Calculated properties

formula & space group & case & experiment & functional & remark & result \\
\hline
Cu3InTe4 & P-4m2 & (111) surface & - & r2SCAN & - & surface formation energy 0.35 J/m2 \\
As2Te3 (diarsenic tritelluride) & P21/c, monoclinic & (010) facet & - & r2SCAN+rVV10 & - & surface formation energy 0.20 J/m2 \\
Hf7Rh3 & P63mc, hexagonal & - & - & r2SCAN & - & formation enthalpy -0.54 eV/atom \\
ZrNb3N4 & Pm-3m, cubic & - & - & r2SCAN & - & K0 307 GPa \\
CaHf3N4 & Pm-3m, cubic & - & - & r2SCAN & - & magnetic moment 0.00 μB/atom \\
Cd5TeS4 & I-4m2 & - & - & strained cells' levels (r2SCAN, without spin-orbit coupling) & - & CBM deformation potential E_def 3.9 eV \\
TbZnSn & P63/mmc & - & - & r2SCAN & - & width of the spectral range with hyperbolic behavior 0.04 eV; chroma in the L*a*b* color space 4; lightness L* 78; colour coordinate a* 4; CIELAB b* 1; smallest principal value of ħω_p 1.66 eV \\
CoTa6C3S6 & C2/m, monoclinic & - & - & r2SCAN, for the best-conducting or the mean polarisation & above a zero of ε1 at 1.81 eV that is too damped to count & Epl of the lowest plasmon mode (best-conducting or average polarization) 22.56 eV \\
Y3InO6 & Cmc21, orthorhombic & - & Y1.5In0.5O3 (alloy, Ia-3): band gap = 4.7 eV (film, UV-vis transmission) & r2SCAN & - & calculated band-gap energy 3.05 eV \\
NbVO5 & P4/n, tetragonal & - & - & r2SCAN+U+rVV10 & - & K0 51 GPa \\
AuAsS & P21/m, monoclinic & - & - & HSE06 with spin-orbit coupling & - & valley splitting at the valence band maximum (HSE06) 0.000 meV; Rashba-like share of the spin pattern at the bottom of the conduction band (HSE06 hybrid functional) 0.00 %; relative weight of the Rashba component in the HSE06 valence-band-edge spin texture 0.00 % \\
YPd3S4 & Pm-3n & - & - & r2SCAN & - & K0 116 GPa \\
Hf4CdC3 & P63/mmc, hexagonal & - & - & r2SCAN & - & formation enthalpy -0.88 eV/atom \\
Na6GaNb3Si6O24 & P1, triclinic & - & - & r2SCAN & - & formation enthalpy -2.73 eV/atom \\
Ni3O4 & Cmmm & - & - & r2SCAN+U & - & G 89 GPa; Young modulus 226 GPa \\
BaSrZnP2 & Cmc21 & - & - & ensemble Monte Carlo (on r2SCAN's valleys corrected by HSE06) & - & electron velocity roll-off from the peak field Ep to 2E_p 26 %; peak drift velocity vp of electrons 1.47 10⁷ cm/s; electric field to reach 90% of the maximum electron drift velocity 55 kV/cm; Monte Carlo electron mobility along the field 320 cm²/Vs; electric field at peak electron drift velocity 76 kV/cm; average energy per electron in an electric field of 100 kV/cm 0.323 eV \\
BaMg2Cu (041) & Cmcm, orthorhombic & - & - & r2SCAN & - & surface formation energy 0.62 J/m2 \\
Mg3Pd4Bi & R-3m, rhombohedral & - & - & r2SCAN & - & V/N 17.0 A^3/atom \\
Sr3IrN3 & P63/m, hexagonal & - & - & r2SCAN & - & maximum local moment m_max 0.17 μ_B; volume magnetization μ0M 0.08 T; abs((N_↑ − N_↓)/(N_↑ + N_↓)) at EF 66 % \\
Sc3InS6 & C2, monoclinic & temperature: 300 & - & Boltzmann equation in r2SCAN & - & average lattice thermal conductivity at room temperature from the Boltzmann transport equation with r2SCAN 2.05 W/m-K; lattice thermal conductivity along the least conductive direction at room temperature (BTE, r2SCAN) 1.60 W/m-K; κph anisotropy ratio (max/min, 300 K, r2SCAN-BTE) 1.58; mean fractional phonon linewidth ⟨Γ/ω⟩ at room temperature from r²SCAN 2.3 %; r2SCAN coherence fraction κC/(κP + κC) at room temperature 15.79 % \\
La11Mg9Co4 & Cmmm, orthorhombic & - & - & r2SCAN & - & D_calc 4.83 g/cm^3; energy above the convex hull of competing phases 59 meV atom⁻¹; energy of cohesion 3.28 eV/atom; DOS at EF 0.71 per eV per atom \\
Li2CuO2 (dilithium cuprate) & Immm, orthorhombic & (101) facet & - & r2SCAN & - & surface formation energy 1.14 J/m2 \\
Cs3TaO4 & Pmmn & no spin & - & r2SCAN & - & D_calc 5.28 g/cm^3; energy of cohesion 5.10 eV/atom \\
LiSnS2 & R-3m, rhombohedral & - & - & r2SCAN+rVV10 & - & V/N 19.1 A^3/atom \\